Computed values

Q: What does HISS give for Al4CO4 [Cmc21]?
A: The calculated smallest direct gap is 5.997 eV.

Q: What does GW (G0W0@HSE06) give for A-type Y2O3 [P-3m1] (pressure: 8 GPa)?
A: The calculated band gap is 6.53 eV.
In the lab, Y2O3 (Ia-3) at ambient pressure shows a band gap of 5.6 eV (approximate value).

Q: What does hybrid DFT (HSE06) give for Ba5Sb2OSe [P4/mmm] (remark: without LO-TO splitting)?
A: The highest zone-center phonon frequency is 225 cm-1.

Q: What does DFT (LDA) give for NbTe2 [R3m]?
A: The volume is 24.7 Å³/atom.
In experiments on NbTe2 (C2/m), the volume is 26.20 Å³/atom (diffraction).

Task: estimate the DFT (r2SCAN) result for GaIn6N2As5 [R3m].
Answer: density 5.812 g/cm³, mean distance to the nearest neighbour 2.388 Å, lattice constant a 4.048 Å, lattice constant c 70.15 Å and mean distance from the N site to its 4 nearest neighbours 2.310 Å

Task: estimate the rVV10 result for SnPb3F4Br4 [Cm] (under uniaxial strain of +0.8% in the [010] direction).
Answer: calculated smallest direct gap 2.405 eV

Q: What does DFT (r2SCAN) give for GaAl2Bi3 [Pmn21]?
A: The formation energy is -0.01 eV/atom.

Q: What does DFT (PBEsol) give for AlTlBi2 [I-42d]?
A: The density of states within about 0.2 eV of the Fermi level is 0.112 states/eV per atom.

Q: What does hybrid DFT (HSE06) give for MnHfO3 [R-3]?
A: The lowest optical phonon at the zone centre (negative if imaginary) is 117.7 cm⁻¹.

Q: What does DD-r²SCANH give for BaZnO2 [P3121] (under uniaxial strain of -1.2% in the [0001] direction)?
A: The calculated smallest direct gap is 5.084 eV.

Q: What does DFT (LDA) give for K2H2Te [C2/c]?
A: The hole mass (harmonic mean over directions) is 2.620 m_e.

Task: estimate the DFT (LDA) result for Mg4HgSTe4 [R3m].
Answer: mean electron effective mass 0.10 m_e

Q: What does DD-r²SCANH give for ZnBr2 [P-3m1]?
A: The calculated smallest direct gap is 5.823 eV.

Q: What does GW (G0W0@PBE) give for Cs2ZnSnTe4 [I-42m]?
A: The calculated band gap is 1.95 eV.

Task: estimate the hybrid DFT (HSE06) result for NbNiCo4 [F-43m].
Answer: formation energy -0.02 eV/atom

Task: estimate the DFT (PBEsol) result for NaZnSeH [R-3m] (+0.75% biaxial strain in the (11-20) plane) (remark: without LO-TO splitting).
Answer: highest zone-center phonon frequency 1627 cm-1

Task: estimate the PBEsol+DMFT result for T′-phase La2CuO4 ((100) biaxial strain, ε = -0.75%).
Answer: largest lasting moment of a d shell in the paramagnet 0.156 μB, largest instantaneous moment of a d shell 0.731 μB and mass enhancement of the quasiparticles 1.472

Q: What does PET-OMAD-S+D3(BJ) (machine-learned potential) give for Al3P2Sb [P3m1] (under uniaxial strain of -0.8% in the [11-20] direction)?
A: The mean lattice thermal conductivity at 300 K is 21.89 W/(m K), the lattice thermal conductivity across the c axis at 300 K is 26.34 W/(m K), the lattice thermal conductivity along the c axis at 300 K is 13.00 W/(m K) and the mean lattice thermal conductivity at 300 K with a single isotope of each element is 22.06 W/(m K).

Task: estimate the DFT (r2SCAN) result for Ta2NbCN2 [Pm] (+1.5% shear, axes [100] and [010]).
Answer: density of states within about 0.2 eV of the Fermi level 0.213 states/eV per atom, energy relative to the unstrained cell 1.223 meV/atom and shear stress 2.241 GPa

Q: What does DFT (LDA) give for Cs2SnCd2Te4 [C2/m] (in the Rb2SnCd2Te4 lattice)?
A: The calculated smallest direct gap is 1.076 eV.

Task: estimate the DFT (LDA) result for BaSrCl4 [R-3m].
Answer: mean electron effective mass 0.38 m_e

Task: estimate the DFT (r2SCAN) result for CaV2O5 [Pmmn].
Answer: lowest optical phonon at the zone centre (negative if imaginary) 92.15 cm⁻¹

Q: What does MACE-MPA-0 (machine-learned potential) give for K2TaRuO6 [Fm-3m] (remark: without LO-TO splitting)?
A: The highest zone-center phonon frequency is 810 cm-1.

Task: estimate the DFT (r2SCAN) result for Cs4Rb2PAs [P-6m2].
Answer: calculated smallest direct gap 0.494 eV

Task: estimate the DFT (r2SCAN) result for AuGeAs2 [C2/m] (+1% biaxial strain in the (100) plane).
Answer: lattice constant a 11.29 Å, lattice constant b 3.699 Å, lattice constant c 4.187 Å, density 8.477 g/cm³, mean distance to the nearest neighbour 2.566 Å and shortest distance from Au to its first shell of neighbours 2.543 Å

Task: estimate the DFT (r2SCAN) result for CoPdCu2N [P4/mmm] ((001) biaxial strain, ε_∥ = -4.5%, ε_⊥ = 0) (remark: doubtful).
Answer: density of states within about 0.2 eV of the Fermi level 0.328 states/eV per atom

Q: What does sX-LDA give for Al3PAs2 [P63mc] (under uniaxial strain of -3% in the [1-100] direction)?
A: The calculated smallest direct gap is 2.193 eV.

Task: estimate the DFT (r2SCAN) result for SrPdAs [P63/mmc].
Answer: phonon-limited resistivity at 300 K 34.8 μΩ cm

Task: estimate the DFT (r2SCAN) result for TaPd [P4/nmm].
Answer: bulk modulus 221 GPa

Q: What does vdW-DF-cx give for Ba2Br5 [Ibam]?
A: The calculated band gap is 0.00 eV.

Q: What does DFT (r2SCAN) give for CaZnAgIn [F-43m]?
A: The density is 6.527 g/cm³, the mean distance to the nearest neighbour is 3.004 Å, the lattice constant a is 6.938 Å and the mean distance from the Zn site to its 8 nearest neighbours is 3.004 Å.

Task: estimate the r²SCAN+D4 result for LiLuC2O6 [R-3] (under uniaxial strain of +2.4% in the [0001] direction).
Answer: energy relative to the unstrained cell 1.588 meV/atom and uniaxial stress, positive in tension 2.030 GPa